Benchmark for ZnCl2 (P21/c)

Volume. Calculations give 23.9 Å³/atom with r²SCAN+rVV10. Experiment gives 25.33 Å³/atom (diffraction).

Density. Calculations give 3.16 g/cm³ with r²SCAN+rVV10. In the lab it is 2.98 g/cm³ (γ, calculated from lattice parameters).